B3LYP run on yttrium iron garnet (Y3Fe5O12) (remark: of the electrons alone, at long wavelengths) finished: RI = 2.20, double refraction = 0.000 [lab value: refractive index = 2.22 (single crystal, at 1153 nm)]
PBE+U run on sanmartinite (zinc tungsten oxide) (remark: of the electrons alone, at long wavelengths) finished: RI = 2.26, double refraction = 0.176 [lab value: refractive index = 2.19 (single crystal, at 633 nm)]
HSEsol run on KF (Fm-3m) (remark: of the electrons alone, at long wavelengths) finished: RI = 1.38, double refraction = 0.000 [lab value: refractive index = 1.362 (cubic, single crystal, at 589 nm, 298 K)]
HSE06+D3 run on Ca4GdO(BO3)3 (gadolinium calcium oxoborate) (Cm, No. 8) (remark: of the electrons alone, at long wavelengths) finished: RI = 1.71, double refraction = 0.0345 [lab value: size of the birefringence = 0.035 (single crystal, at 532 nm)]
r2SCAN+rVV10 with independent particles and G0W0's gap run on zinc-blende cadmium(II) telluride (F-43m, No. 216), on the r2SCAN+rVV10 structure (remark: at long wavelengths) finished: RI = 2.62, double refraction = 0.000 [lab value: refractive index = 2.69 (at 10000 nm, 298 K)]
r2SCANh run on monoclinic lanthanum(III) phosphate (remark: of the electrons alone, at long wavelengths) finished: RI = 1.79, double refraction = 0.0567 [lab value: refractive index = 1.84 (monazite, at 589 nm, greatest principal value)]
RPBE run on PbO (plumbous oxide) (P4/nmm, No. 129) (remark: it relaxed far from the starting structure; of the electrons alone, at long wavelengths) finished: RI = 1.90, double refraction = 0.368 [lab value: refractive index = 2.665 (litharge), size of the birefringence = 0.13 (litharge, at 671 nm, ordinary minus extraordinary index, Li light)]
revPBE+D3 run on Ba3MgNb2O9 (barium magnesium niobium oxide) (P-3m1, No. 164) (remark: of the electrons alone, at long wavelengths) finished: RI = 2.20, double refraction = 0.0389
r2SCANh run on zinc-blende copper monobromide (remark: of the electrons alone, at long wavelengths) finished: RI = 2.11, double refraction = 0.000 [lab value: refractive index = 2.12 (cubic)]
DFT-LDA run on cubic cadmium difluoride (remark: of the electrons alone, at long wavelengths) finished: RI = 1.71, double refraction = 0.000 [lab value: refractive index = 1.5726 (at 632.8 nm)]
B3LYP run on orthorhombic elemental iodine (remark: it relaxed far from the starting structure; of the electrons alone, at long wavelengths) finished: RI = 1.77, double refraction = 1.00 [lab value: refractive index = 3.34 (at 1800 nm)]
PBE0 run on CdCl2-type nickel diiodide (R-3m, No. 166) (remark: of the electrons alone, at long wavelengths) finished: RI = 2.15, double refraction = 0.498
HSE06 hybrid DFT run on Ca3 O9 Si2 Zr1 (P2_1/c, No. 14) (remark: of the electrons alone, at long wavelengths) finished: RI = 1.72, double refraction = 0.0269 [lab value: refractive index = 1.658 (baghdadite, single crystal, at 589 nm, middle principal value, natural, about 11% Ti on Zr site)]
PBE0 run on BGO (bismuth orthogermanate) (remark: of the electrons alone, at long wavelengths) finished: RI = 1.96, double refraction = 0.000 [lab value: refractive index = 2.15 (undoped)]
r2SCAN meta-GGA run on Nd2Ti2O7 (P21), on the r2SCAN+rVV10 structure (remark: of the electrons alone, at long wavelengths) finished: RI = 2.26, double refraction = 0.0992
RPBE run on Er-211 (Er-211) (remark: of the electrons alone, at long wavelengths) finished: RI = 2.48, double refraction = 0.491
PBE+D3 run on NdPO4 (neodymium(III) phosphate) (P2_1/c, No. 14) (remark: of the electrons alone, at long wavelengths) finished: RI = 1.88, double refraction = 0.0785 [lab value: refractive index = 1.86 (monazite, at 589 nm, greatest principal value, natural mineral)]
GGA-PBEsol run on kotoite-type trimagnesium diborate (remark: of the electrons alone, at long wavelengths) finished: RI = 1.71, double refraction = 0.0211 [lab value: refractive index = 1.6527 (at 589 nm, least principal value, 298 K)]
PBE+D3 run on orthorhombic copper metagermanate (Pmma, No. 51) (remark: of the electrons alone, at long wavelengths) finished: RI = 2.38, double refraction = 0.750
BLYP run on Ba2 Nb1 O6 Tb1 (I4/m, No. 87) (remark: of the electrons alone, at long wavelengths) finished: RI = 2.17, double refraction = 0.0163
r2SCAN meta-GGA run on Cs2 O12 Te1 W3 (P6_3, No. 173), on the r2SCAN+D4 structure (remark: of the electrons alone, at long wavelengths) finished: RI = 2.03, double refraction = 0.154
RPBE run on thenardite (Na2SO4) (Fddd) (remark: of the electrons alone, at long wavelengths) finished: RI = 1.47, double refraction = 0.0142 [lab value: refractive index = 1.48 (at 589 nm), size of the birefringence = 0.013 (thenardite)]
r2SCAN meta-GGA run on C (Fd-3m), on the r2SCAN+rVV10 structure (remark: of the electrons alone, at long wavelengths) finished: RI = 2.40, double refraction = 0.000 [lab value: refractive index = 2.41 (diamond, at 600 nm); C (graphite, P63/mmc): size of the birefringence = 0.5 (single crystal)]
revPBE run on Ca2ZnSi2O7 (P-421m) (remark: of the electrons alone, at long wavelengths) finished: RI = 1.73, double refraction = 0.0104 [lab value: refractive index = 1.669 (at 589 nm, in the basal plane)]